DFT results

Ni / r2SCAN / electronic DOS g(E$_{F}$): 1.160 states/eV per atom / mean Fermi velocity ⟨v$_{F}$⟩: 3.751 10⁵ m/s / spin polarization around the Fermi energy: -76.62 % / modulus of rigidity (Hill average): 109.3 GPa / polycrystalline Young's modulus (Hill): 280.8 GPa / C$_{11}$: 310.3 GPa; vs experiment: shear modulus 77 GPa, Young's modulus 205 GPa (fcc, polycrystal), C11 246.5 GPa (fcc)
CoPdZn$_{3}$ in P4/mmm / PBE / maximum spin magnetic moment on a single atom: 0.000 μ_B
BiCa$_{2}$O$_{6}$Ta in Pmm2 / r2SCAN / V/N: 16.4 Å3/atom
O$_{2}$Zr in P4$_{2}$/nmc, shear strain of +4.5% between the [001] and [100] directions / r2SCAN (remark: doubtful) / direction-averaged hole mass m$_{h}$ (harmonic mean): 1.614 mₑ
S$_{4}$TaW in P$\bar{6}$m2 / LDA (remark: doubtful: it includes the strain energy of another functional's geometry) / formation enthalpy: -1.12 eV/atom
orthorhombic GeN$_{2}$Zn / PBE0@PBE / computed band gap: 3.86 eV; vs experiment: band gap 3.4 eV (photoluminescence)
SrAgSCl in P4/nmm / PBEsol / average electron effective mass: 0.27 mₑ
CHf$_{2}$N in R$\bar{3}$m / PET-MAD-S 1.6 (machine-learned potential) / V/N: 12.1 Å3/atom
L10 FePt in P4/mmm / PBE (remark: without LO-TO splitting) / highest-frequency Γ mode without LO–TO splitting: 226 cm-1
3C-SiC in F-43m / MEAM (force field) / V/N: 10.4 Å3/atom; vs experiment: volume 10.35 Å³/atom (diffraction)
Au$_{3}$Be$_{3}$HgMn in R3, (0001) biaxial strain, ε$_{∥}$ = +3%, ε$_{⊥}$ = 0 / PBEsol / mean nearest-neighbour distance: 2.468 Å / minimum first-shell distance around Be: 2.388 Å / maximum first-shell bond length around beryllium: 2.884 Å
ordered W$_{0.5}$Mo$_{0.5}$Al$_{5}$ in P312 / PBE / V/N: 15.5 Å3/atom
ordered Sn$_{1.5}$Si$_{0.5}$C in P3m1, biaxially strained by +2.4% in the (0001) plane / r2SCAN+rVV10 / density of states N(E) averaged over approximately E$_{F}$ ± 0.2 eV: 0.295 states/eV per atom / elastic strain energy: 15.76 meV/atom / average in-plane stress (σ$_{xx}$ + σ$_{yy}$)/2 (tensile > 0): 5.207 GPa
ScYN2 in P4/mmm, on the lattice of ScInN2 / r2SCAN / bulk modulus B: 261 GPa
CsNbO$_{6}$W in Imma, biaxially strained by +1.5% in the (100) plane / PBEsol / lattice strain perpendicular to the (100) planes: -0.645 %
Li$_{2}$Sc in I4/mmm / PBEsol / density: 1.639 g/cm3 / mean nearest-neighbour distance: 2.863 Å / lattice parameter a: 3.408 Å / unit cell dimension c: 10.27 Å / average distance from the Li site to its 10 nearest neighbors: 2.996 Å
ordered Sr$_{0.5}$Ca$_{0.5}$TiO$_{3}$ in P4/mmm / PBEsol (remark: doubtful: it includes the strain energy of another functional's geometry) / formation enthalpy: -3.23 eV/atom
Ti2CdPb in Pmmm, -0.75% biaxial strain in the (001) plane / PBE / maximum first-shell bond length around lead: 3.061 Å / lattice strain perpendicular to the (001) planes: 0.557 %
C$_{4}$CrTi$_{2}$V in C2/m, biaxially strained by +0.8% in the (100) plane / GFN1-xTB (tight binding) / V/N: 8.7 Å3/atom
C$_{3}$Ge$_{5}$Si$_{8}$ in Cm, biaxially strained by +1.2% in the (001) plane / PBE+D3(BJ) / density of states N(E) averaged over approximately E$_{F}$ ± 0.4 eV: 0.129 states/eV per atom
ordered Hf$_{0.5}$Zr$_{0.5}$S$_{2}$ in P$\bar{3}$m1, -4.5% [1$\bar{1}$00] uniaxial strain / LDA (VWN) (remark: doubtful: the gap is so narrow that the bands may be inverted) / average electron effective mass: 0.40 mₑ
Si$_{2}$TaZr in P2$_{1}$/m, -0.8% [001] uniaxial strain / PBEsol / maximum first-shell bond length around tantalum: 2.780 Å / mean lateral strain ε$_{lat}$: 0.248 %
BiIn$_{3}$ in Fm$\bar{3}$m / PBE / V/N: 29.9 Å3/atom
ordered In$_{0.25}$Ga$_{0.25}$Al$_{0.5}$As$_{0.5}$Sb$_{0.5}$ in C2 / HSE06@PBE / computed band gap: 0.70 eV
ThCr2Si2-type Co$_{2}$LaP$_{2}$ / SevenNet-0 (machine-learned potential) / V/N: 16.0 Å3/atom
AlAsN$_{3}$Sb$_{3}$ in P3m1 / r2SCAN (remark: doubtful: it includes the strain energy of another functional's geometry) / formation enthalpy: 0.13 eV/atom
Ti4WC5 in R-3m / PBE / formation enthalpy: -0.73 eV/atom
ordered Sn$_{0.5}$Ge$_{0.5}$S$_{0.25}$Se$_{0.75}$ in Pm, under 4.5 GPa / r2SCAN+rVV10 / maximum first-shell bond length around tin: 2.734 Å / volume change: -10.46 %
ordered Hf$_{0.75}$Zr$_{0.25}$Se$_{1.75}$Te$_{0.25}$, two-dimensional structure, +1.2% in-plane biaxial strain / PBE / conduction band minimum below the vacuum level: 4.97 eV
SeTe$_{5}$Zn$_{6}$ in P3m1 / Stillinger-Weber (force field) / modulus of rigidity (Hill average): 23.35 GPa / polycrystalline Young's modulus (Hill): 61.88 GPa / C$_{11}$: 91.88 GPa / C$_{12}$: 44.40 GPa / C$_{13}$: 40.58 GPa / C$_{33}$: 94.97 GPa
Zn2MnFe3O8 in C2/m / PBE+U / maximum spin magnetic moment on a single atom: 4.290 μ_B
hexagonal La$_{2}$O$_{3}$ in P$\bar{3}$m1, biaxially strained by +1.5% in the (0001) plane / PBEsol / lattice parameter a: 3.963 Å / unit cell dimension c: 5.918 Å / density: 6.721 g/cm3 / mean nearest-neighbour distance: 2.440 Å / minimum first-shell distance around La: 2.373 Å / maximum first-shell bond length around lanthanum: 2.707 Å; vs experiment: unstrained La2O3 (P-3m1): density 6.51 g/cm³ (theoretical full density); unstrained La2O3 (hexagonal, P-3m1): a = 3.945, c = 6.151 Å